First-principles data

Task: estimate the HSE06 hybrid DFT result for the (110) surface plane of orthorhombic V₂MoSi (#40) (thickness t = 9.6 Å) (remark: doubtful: it includes the strain energy of another functional's geometry).
Answer: surface energy per unit area 2.99 J m⁻²

Q: What does HSE06 hybrid DFT give for the (010) surface plane of monoclinic Rb₂HOBr (#11) (thickness t = 11.0 Å)?
A: The EA is 1.18 eV.

Q: What does r2SCAN meta-GGA give for the (10-10) surface of Sr6RhSb2 (P-62m) (15.0 Å film)?
A: The work function is 2.39 eV.

Q: What does HSE06 hybrid DFT give for Ba2In2O5 (C2/m)?
A: The calculated smallest direct gap is 3.342 eV.
Measurements on Ba2In2O5 (Ima2) find an optical gap of 2.94 eV (at an unstated temperature, by diffuse reflectance spectroscopy, on a polycrystal).

Q: What does DFT (PBEsol) give for Ni6ZnCdO14 (R3) (remark: doubtful)?
A: The directionally averaged hole effective mass (harmonic mean) is 6.679 m0.

Q: What does SevenNet-0 (machine-learned potential) give for CaCuAs (P-6m2) (remark: without LO-TO splitting)?
A: The highest optical phonon frequency at Γ is 196 cm^-1.

Q: What does BEEF-vdW give for Heusler VNi₂Ga?
A: The density of states N(E) averaged over approximately EF ± 0.4 eV is 1.028 states/eV per atom.

Task: estimate the TM result for Se substituting for S (3-fold site) in lacunar spinel Mo₄GaS₈ (#216) (12.5% Se-doped).
Answer: spin polarisation of the electronic states near the Fermi level -17.76 %, net spin magnetic moment per cell 0.976 Bohr magnetons and largest on-site spin moment 0.219 Bohr magnetons

Task: estimate the r2SCAN meta-GGA result for Ni substituting for Zn in rhombohedral CaZn (#166) (1-in-14 replacement).
Answer: a 4.330 Å, length of lattice vector c 21.23 Å, average distance from the dopant site to its 3 nearest neighbors 2.432 Å and ΔV_atom/V_atom -0.721 %

Task: estimate the AM05 result for Bi substituting for Ge (site 1 of 5) in triclinic Sn₄Si₄C₃Ge₅ (#1) (1-in-10 replacement).
Answer: density of states N(E) averaged over approximately EF ± 0.4 eV 0.168 states/eV per atom

Task: estimate the r2SCAN meta-GGA result for the (101) surface of V2Sn (I4/mmm) (12.1 Å film).
Answer: density of states N(E) averaged over approximately EF ± 0.2 eV 0.877 states/eV per atom

Task: estimate the PBEsol+DMFT result for orthorhombic PdPtF₈ (#44).
Answer: largest long-lived d-shell local moment in the paramagnetic state 0.045 Bohr magnetons and largest equal-time local magnetic moment of any d shell 1.044 Bohr magnetons